First-principles data

Within DFT (r2SCAN), orthorhombic CsTaO3 in Cmcm, #63 is found to have a theoretical Eg^dir of 4.43 eV.
rhombohedral LiZn4P3 in R-3m, #166 was studied in hybrid DFT (HSE06), where its theoretical Eg^dir equals 1.83 eV.
AlI2Cl in Cmc21 was studied in r²SCAN+D4, where its theoretical Eg^dir equals 4.07 eV.
Li2PO2N in Cmc21 was studied in hybrid DFT (HSE06), where its theoretical Eg^dir equals 7.70 eV.
Within r²SCAN+rVV10, Cs3AuO in R-3 is found to have a theoretical Eg^dir of 1.84 eV.
rhombohedral La2MnPtO6 in R-3, #148 was studied in hybrid DFT (HSE06), where its theoretical Eg^dir equals 2.54 eV.
In the lab, LaOI (P4/nmm) shows a band gap of 4.82 eV (powder, diffuse reflectance) and an optical gap of 4.82 eV (powder, diffuse reflectance edge). Within hybrid DFT (HSE06), tetragonal LaOI in P4/nmm, #129 is found to have a theoretical Eg^dir of 4.64 eV and a theoretical E_gap with SO coupling of 4.28 eV.
Ba2BiBr in R-3m was studied in hybrid DFT (HSE06), where its theoretical Eg^dir equals 1.45 eV.
Within hybrid DFT (HSE06), monoclinic Hg3RhSe2F5 in C2/m, #12 is found to have a theoretical Eg^dir of 1.58 eV.
Within hybrid DFT (HSE06), tetragonal TiNF in I41md, #109 is found to have a theoretical Eg^dir of 3.32 eV.
Experiment gives ThO2 (Fm-3m) a band gap of 5.4 eV (fluorite (cubic), single crystal, spectroscopic ellipsometry). Within hybrid DFT (HSE06), cubic ThO2 in Fm-3m, #225 is found to have a theoretical Eg^dir of 6.23 eV.
SbOCl in C2/m was studied in hybrid DFT (HSE06), where its theoretical Eg^dir equals 3.36 eV.